tetragonal WTcIr₂ [P4/mmm] by r2SCAN meta-GGA -> mean formation energy of a set of vacancies 2.92 eV
delafossite AgScO₂ [R3̄m], substitutional Cd impurity at the Ag site (CdAg) by derived from HSE06, and from the study of a defect (r2SCAN, against HSE06's band edges) -> ionised-donor formation energy ΔEf at the CB minimum 3.27 eV
monoclinic Sn₁₂Ge₁₁TeO₄₈ [P2/m] by B3LYP -> cell volume per atom 11 A^3/atom
NaTi7V7O24(SO4) [P1] by r2SCAN+U -> maximum local moment m_max 1.59 μ_B, saturation magnetization 0.00 T, energetic preference for ferromagnetism over the lowest-lying alternative ordering -2 meV per magnetic atom
monoclinic AgCuO₂ [C2/m] by r2SCAN meta-GGA -> magnetic moment 0.0 Bohr magnetons per atom
rutile GeO2 [P42/mnm], (100) surface by band alignment in G0W0 (on r2SCAN's bands) -> IP (G0W0) 10.12 eV, electron affinity χ of the lowest-energy surface from G_0W_0 5.63 eV
orthorhombic Ti₆Si₈SbSe [Imm2] by r2SCAN meta-GGA -> density ρ 4.78 g cm⁻³, cohesive energy 5.05 eV per atom, electronic DOS g(EF) 0.325 per eV per atom
Ca5Cu4AuN5 [P42/m] by HSE06 hybrid DFT -> calculated VBM–CBM gap 1.3 eV
rhombohedral Ni₅Ir₂Al₅Si₃ [R3m] by r2SCAN meta-GGA -> magnetic moment 0.0 Bohr magnetons per atom
trigonal V₇S₈ [P3₁21] by HSE06 hybrid DFT -> calculated minimum direct energy gap 1.00 eV
cubic MnRuOsSn [F4̄3m] by r2SCAN meta-GGA -> maximum local moment m_max 3.54 μ_B, saturation magnetization 0.00 T, absolute spin polarisation at the Fermi level 0.00 %, energetic preference for ferromagnetism over the lowest-lying alternative ordering -87 meV per magnetic atom
triclinic Cs₂₄Sn₇Sb₂Te₂₃ [P1], (111̄) surface plane by r2SCAN meta-GGA -> E_surf 0.2 J m⁻²
monoclinic Zn₈Ta₇O₂₄(PO₄) [Pm] by r2SCANh -> cell volume per atom 13 A^3/atom
tetragonal LaFe₂P₂ [I4/mmm] by r2SCAN meta-GGA -> density ρ 6.14 g cm⁻³, energy above the convex hull of competing phases 7 meV per atom, cohesive energy 4.92 eV per atom, electronic DOS g(EF) 0.43 per eV per atom
rhombohedral RbLaSe₂ [R3̄m] by r2SCAN+rVV10 -> cell volume per atom 34 A^3/atom [lab value: volume = 33.60 Å³/atom (153 K, diffraction)]
4H-silicon carbide by HSE06 hybrid DFT -> E_f -0.3 eV per atom [lab value: formation enthalpy = -66.6 kJ/mol, or -0.345 eV/atom (4H)]
monoclinic Ti₈Nb₃SbO₂₆ [P2/m] by r2SCAN meta-GGA -> density ρ 4.10 g cm⁻³, energy above the convex hull of competing phases 43 meV per atom, cohesive energy 6.50 eV per atom
filled skutterudite PrOs₄As₁₂ by r2SCAN meta-GGA -> cell volume per atom 19 A^3/atom
cubic HfNi₃ [Pm3̄m], (211) surface plane, no spin by r2SCAN meta-GGA -> vacuum work function 4.2 eV
rhombohedral TiTa₂Sb(PO₄)₆ [R3] by r2SCANh -> calculated VBM–CBM gap 2.5 eV
Cs2Ba4NiZn4Si29 [I-4] by r2SCAN meta-GGA -> magnetic moment 0.0 Bohr magnetons per atom
Mg2Au3TaO6 [C2/m] by a hybrid's calculation of manganese's light (HSE06 ΔSCF on r2SCAN+U's structure, scaled to measurement) -> luminescence energy of divalent manganese 1.45 eV
monoclinic Y₅HfN₆ [C2/m] by r2SCAN meta-GGA -> density ρ 6.99 g cm⁻³, energy above the convex hull of competing phases -14 meV per atom, cohesive energy 6.62 eV per atom, electronic DOS g(EF) 0.12 per eV per atom
monoclinic ordered In₀.₈Al₀.₂As [C2] by HSE06 hybrid DFT -> calculated VBM–CBM gap 0.8 eV
Ir4Be3Zn [P4/mmm] by r2SCAN meta-GGA -> bulk modulus K 257 GPa
Ni3Pt2Ag2 [R-3m] by r2SCAN+rVV10 -> G 68 GPa, Young's modulus E 183 GPa
CuB2O4 [Pccn] by r2SCAN meta-GGA -> bulk modulus K 151 GPa
monoclinic ordered Sc₂Te₀.₅S₂.₅ [C2/m] by r2SCAN meta-GGA -> magnetic moment 0.0 Bohr magnetons per atom
orthorhombic Mo₃Ge₂Si₄ [Immm] by r2SCAN meta-GGA -> E_f -0.3 eV per atom
orthorhombic ZnAlSbTe [Pmn2₁] by HSE06 hybrid DFT -> calculated minimum direct energy gap 2.22 eV, calculated energy gap including spin-orbit interaction 1.96 eV
orthorhombic ordered InAs₀.₂₅P₀.₇₅ [Pmn2₁], (100) surface plane by r2SCAN+rVV10 -> E_surf 0.7 J m⁻²
orthorhombic BiNi₂O₂(PO₄) [Cmcm] by r2SCAN+U -> density ρ 6.26 g cm⁻³, energy above the convex hull of competing phases 38 meV per atom